Calculated properties

Ti3TaSi4 (Pmmm), +3% uniaxial strain along [100], other dimensions held by PBEsol → density of states within about 0.2 eV of the Fermi level 0.610 states/eV per atom, energy relative to the unstrained cell 9.189 meV/atom, uniaxial stress, positive in tension 6.789 GPa
In2Al3N2As3 (R3m), at 2 GPa by LDA → density of states within about 0.2 eV of the Fermi level 0.073 states/eV per atom
NiPdPtFe (P2/m), +4.5% uniaxial strain along [100] by PBEsol → density of states within about 0.2 eV of the Fermi level 1.079 states/eV per atom, mean Fermi velocity 3.023 10⁵ m/s, spin polarisation near the Fermi level -62.48 %, largest spin moment on one atom 2.950 μB, energy relative to the unstrained cell 19.43 meV/atom, uniaxial stress, positive in tension 10.40 GPa
MoHfN2 (P3m1) by LDA → density of states within about 0.2 eV of the Fermi level 0.494 states/eV per atom
cobalt monoaluminide (CoAl) (Pm-3m), on the lattice of IrAl by PBE → density of states within about 0.2 eV of the Fermi level 0.583 states/eV per atom, mean Fermi velocity 2.713 10⁵ m/s, largest spin moment on one atom 0.093 μB
GaLaAs (I-4m2), -3% biaxial strain in the (100) plane by PBEsol → density of states within about 0.2 eV of the Fermi level 0.343 states/eV per atom, mean in-plane stress, positive in tension -2.981 GPa
WVSi4 (Cmmm), +1% uniaxial strain along [100] by LDA → density of states within about 0.2 eV of the Fermi level 0.327 states/eV per atom
NbRuBa2O6 (P4/mmm) by PBEsol → density of states within about 0.2 eV of the Fermi level 0.323 states/eV per atom, spin polarisation near the Fermi level -16.29 %, largest spin moment on one atom 0.724 μB
CoRh (P-6m2) by PBE → density of states within about 0.2 eV of the Fermi level 1.200 states/eV per atom, mean Fermi velocity 3.429 10⁵ m/s, spin polarisation near the Fermi level -5.47 %, largest spin moment on one atom 1.859 μB
PdReSe2Te2 (Pm) by rev-vdW-DF2 → density of states within about 0.2 eV of the Fermi level 0.549 states/eV per atom
ordered Si0.5Ge0.5 (P6_3/mmc) by r2SCAN → density of states within about 0.2 eV of the Fermi level 0.340 states/eV per atom, mean Fermi velocity 11.59 10⁵ m/s
PVO4 (Cmmm) by PBEsol (remark: not the ground state) → density of states within about 0.2 eV of the Fermi level 0.375 states/eV per atom, spin polarisation near the Fermi level 80.00 %, shear modulus (Hill average) 151.0 GPa, Young's modulus (Hill average) 380.4 GPa
MoN (P63/mmc), +0.8% biaxial strain in the (10-10) plane by LDA → density of states within about 0.2 eV of the Fermi level 0.411 states/eV per atom
Pt2NiGe2 (Amm2) by r2SCAN → density of states within about 0.2 eV of the Fermi level 0.414 states/eV per atom
ReNbS4 (P-6m2) by PBE → density of states within about 0.2 eV of the Fermi level 0.765 states/eV per atom
SnTh2 (I4/mcm), on the lattice of Th2Ge by r2SCAN+SOC → density of states within about 0.2 eV of the Fermi level 0.791 states/eV per atom
NbHfCN (R3m), -1.5% uniaxial strain along [0001] by RPBE → density of states within about 0.2 eV of the Fermi level 0.345 states/eV per atom, mean Fermi velocity 6.456 10⁵ m/s, energy relative to the unstrained cell 3.240 meV/atom, uniaxial stress, positive in tension -5.645 GPa
ZrSSe (P6_3mc) by LDA+SOC (remark: doubtful) → density of states within about 0.2 eV of the Fermi level 0.236 states/eV per atom
ordered NbAs0.5P0.5 (Imm2) by SCAN (remark: doubtful) → density of states within about 0.2 eV of the Fermi level 0.166 states/eV per atom
SnIn3Ag3Sb (Pmm2) by PBEsol (remark: doubtful: the k-mesh, or the interpolation on it, may be too coarse) → density of states within about 0.2 eV of the Fermi level 0.370 states/eV per atom
Ta6CN2 (P312), +2.4% uniaxial strain along [0001] by PBE → density of states within about 0.2 eV of the Fermi level 0.294 states/eV per atom
TaZrSe4, 2D slab, +3.2% biaxial strain in its plane by LDA → density of states within about 0.2 eV of the Fermi level 0.434 states/eV per atom, energy relative to the unstrained cell 22.36 meV/atom, mean in-plane stress, positive in tension 2.811 N/m
Nb2Zr2HfN5 (Cm) by PBE → density of states within about 0.2 eV of the Fermi level 0.308 states/eV per atom
MoReS4 (P-6m2), on the lattice of MoReSe4 by PBE → density of states within about 0.2 eV of the Fermi level 0.478 states/eV per atom
GaCuBSe4 (I-4) by PBEsol+D3 → density of states within about 0.2 eV of the Fermi level 0.441 states/eV per atom
MoVGeSi3 (Amm2) by LDA → density of states within about 0.2 eV of the Fermi level 0.363 states/eV per atom
Pd (Fm-3m) by optB88-vdW → density of states within about 0.2 eV of the Fermi level 2.203 states/eV per atom, mean Fermi velocity 2.794 10⁵ m/s, shear modulus (Hill average) 42.30 GPa, Young's modulus (Hill average) 117.4 GPa, elastic constant C11 205.8 GPa, elastic constant C12 159.1 GPa; vs lab value: shear modulus = 48 GPa (fcc, 293 K), Young's modulus = 124 GPa (298 K), C11 = 227 GPa (fcc, 300 K), C12 = 176.1 GPa (0 K, adiabatic)
SnCuNi2 (Amm2), at 6 GPa by PBEsol → density of states within about 0.2 eV of the Fermi level 0.598 states/eV per atom
NiCuO4, 2D slab by LDA → density of states within about 0.2 eV of the Fermi level 0.658 states/eV per atom, largest spin moment on one atom 0.000 μB
ordered W0.5Mo0.5 (Cmmm), +1.5% biaxial strain in the (010) plane, other dimensions held by LAK → density of states within about 0.2 eV of the Fermi level 0.444 states/eV per atom, mean Fermi velocity 7.789 10⁵ m/s, mean in-plane stress, positive in tension 8.788 GPa
L10 FePt (P4/mmm), -1.6% biaxial strain in the (001) plane by r2SCAN → density of states within about 0.2 eV of the Fermi level 0.571 states/eV per atom, mean Fermi velocity 5.799 10⁵ m/s, spin polarisation near the Fermi level -48.66 %, largest spin moment on one atom 3.197 μB, energy relative to the unstrained cell 8.151 meV/atom, mean in-plane stress, positive in tension -6.074 GPa; vs lab value: FePt (P4/mmm): ordered moment = 2.8 μB (for Fe, by neutron diffraction, on a bulk sample)
AlSrP (P4/nmm), on the lattice of SrSnP by r2SCAN → density of states within about 0.2 eV of the Fermi level 0.192 states/eV per atom